Computed values

| crystal | symmetry | system | experiment | functional | remark | result |
|---|---|---|---|---|---|---|
| Cu6ZnGe | P-6m2 | +2% uniaxial strain along [0001] | - | PBE | - | DOS within ~0.2 eV of EF 0.300 states/eV per atom |
| Cs2AuGaCl6 (cesium gold gallium chloride) | Fm-3m, no. 225 | - | - | PBEsol | - | computed band gap 0.0 eV |
| intermetallic PtCu3Sn4 | P2/m, no. 10 | +1% equibiaxial strain in (010) | - | PBE | - | V/N 20 Å³ per atom |
| ScBN2 | Cm | -1% biaxial strain in the (001) plane | - | PBE | - | lattice constant a 14.74 Å; unit-cell parameter b 2.849 Å; c 5.794 Å; density ρ 3.597 g/cc; mean NN distance 1.712 Å; shortest B–X distance (X in the first shell) 1.426 Å |
| cubic SrTiO3 | - | - | smallest direct gap = 3.75 eV (cubic perovskite) | GW (G0W0 from PBE) | - | computed Eg (direct) 3.752 eV |
| hcp Cu | P63/mmc | +2% uniaxial strain along [11-20] | - | PBE | - | DOS within ~0.2 eV of EF 0.331 states/eV per atom; mean carrier speed at the Fermi energy 9.629 10⁵ m/s; E(ε) − E(0) 1.647 meV/atom; uniaxial tensile stress (negative in compression) 2.356 GPa |
| Nb3Mo3C4 | P4mm | +1.6% biaxial strain in the (001) plane | - | MACE-MPA-0 (machine-learned potential) | - | E(ε) − E(0) 10.80 meV/atom; average in-plane stress (tensile positive) 8.496 GPa |
| Y4AlN5 (yttrium aluminum nitride) | R-3m, no. 166 | - | - | PBEsol | - | V/N 13 Å³ per atom |
| InSbSTe2 | R3m | - | - | PET-OMat-S+D3(BJ) (machine-learned potential) | doubtful: the cell is unstable against strain in DFT | Voigt–Reuss–Hill shear modulus 9.34 GPa; E_Hill 25.98 GPa; elastic constant C11 64.20 GPa; elastic constant C12 43.88 GPa; elastic constant C13 24.86 GPa; elastic constant C33 51.16 GPa |
| TlBiS2 | R-3m | - | volume = 26.59 Å³/atom (295 K, diffraction) | PBE | - | V/N 28 Å³ per atom |
| AlN (aluminum nitride) | - | [0001], [11-20] shear strain component = +2.4% | unstrained AlN (adamantine, P63mc): band gap = 6.2 eV (300 K) | HSE06@PBE | - | computed Eg (direct) 5.592 eV |
| intermetallic Ti3Nb2Ru5 | P2/m, no. 10 | +1.6% strain along the [100] axis, no transverse cell relaxation | - | SCAN | - | DOS within ~0.2 eV of EF 0.659 states/eV per atom |
| BaSrZrTiO6 | Pmm2, no. 25 | +3% equibiaxial strain in (001) | - | r2SCAN | - | lattice constant a 4.201 Å; unit-cell parameter b 16.59 Å; c 4.064 Å; density ρ 5.395 g/cc; mean NN distance 2.134 Å; longest O–neighbour distance in the first coordination sphere 2.221 Å |
| Cu2FeSnS4 (copper iron tin sulfide) | Fmm2, no. 42 | [010], [100] shear strain component = +1.12% | - | r2SCAN | - | net magnetization 0.0 μB per atom |
| cubic PbTiO3 | Pm-3m | started as Pm-3m | PbTiO3 (P4mm): volume = 12.63 Å³/atom (diffraction) | optB88-vdW+U | - | V/N 13 Å³ per atom |
| SnGe3Si2N8 | Pm, no. 6 | - | - | PET-MAD-S 1.6 (machine-learned potential) | - | formation energy per atom -0.4 eV per atom |
| Ru3Ni | P-6m2 | - | - | PBE | - | elastic constant C13 156.8 GPa; elastic constant C33 498.8 GPa; elastic constant C44 115.5 GPa; VRH Poisson's ratio 0.278; polycrystalline longitudinal sound velocity 6.388 km/s; polycrystalline transverse sound velocity 3.542 km/s |
| NbCrN2 (niobium chromium nitride) | Pmm2, no. 25 | uniaxial strain ε = -1.2% along [001] | - | PBEsol | - | V/N 9 Å³ per atom |
| body-centered cubic V | - | - | bulk modulus = 156 GPa (bcc) | PBEsol | - | incompressibility 196 GPa |
| LuVS4 (lutetium vanadium sulfide) | I4_1/amd, no. 141 | - | - | r2SCAN | - | lattice constant a 8.792 Å; c 7.189 Å; density ρ 4.233 g/cc; mean NN distance 2.235 Å; shortest Lu–X distance (X in the first shell) 2.762 Å; longest Lu–neighbour distance in the first coordination sphere 2.832 Å |
| CaZnO2 (calcium zinc oxide) | R3m, no. 160 | - | - | PBEsol | - | min. optical phonon freq. at Γ (imag. as negative) 83.68 1/cm; direction-averaged optical dielectric constant 4.211; polarization-averaged long-wavelength refractive index 2.052 |
| MgCd3S4 | Pm | - | - | PET-OMat-S (machine-learned potential) | - | formation energy per atom -0.8 eV per atom |
| CuAl5 | P-3m1 | on the lattice of TiAl5 | - | PET-MAD-S 1.6 (machine-learned potential) | - | incompressibility 71 GPa |
| BaCaTiO4 (barium calcium titanium oxide) | I4mm, no. 107 | +1.6% equibiaxial strain in (100) | - | MACE-MPA-0 (machine-learned potential) | - | E(ε) − E(0) 3.944 meV/atom; average in-plane stress (tensile positive) 2.640 GPa |
| antiperovskite Sr3NBi | - | - | - | PBE+D3(BJ) | - | polycrystalline longitudinal sound velocity 4.145 km/s; polycrystalline transverse sound velocity 2.625 km/s; Debye temperature derived from elastic moduli 281.4 K |
| Cd4SSeTe2 | P3m1 | +1.5% biaxial strain in the (0001) plane | - | PBE | doubtful: the gap is so narrow that the bands may be inverted | directionally averaged hole effective mass (harmonic mean) 0.133 mₑ |
| Na3Cr3GeO8 | P2/m, no. 10 | +2% strain along the [010] axis, no transverse cell relaxation | - | PET-OMat-S (machine-learned potential) | - | E(ε) − E(0) 3.745 meV/atom; uniaxial tensile stress (negative in compression) 5.213 GPa |
| In6Se5S | - | sheet, -1.2% biaxial strain in its plane | - | HSE06@PBE | - | computed band gap 2.7 eV |
| TiNbN2 (titanium niobium nitride) | P4/mmm, no. 123 | - | - | WC | doubtful: it includes the strain energy of another functional's geometry | E − E(P-6m2) -84.21 meV/atom |
| B2 PtAl | Pm-3m, no. 221 | - | - | LDA | - | V/N 14 Å³ per atom |
| intermetallic Ru3Ir | Pmm2, no. 25 | - | - | BLYP | - | formation energy per atom 0.0 eV per atom |
| W2MoSi6 (tungsten molybdenum silicide) | C222, no. 21 | uniaxial strain ε = -1% along [001] | - | MACE-MPA-0 (machine-learned potential) | - | E(ε) − E(0) 1.718 meV/atom; uniaxial tensile stress (negative in compression) -4.149 GPa |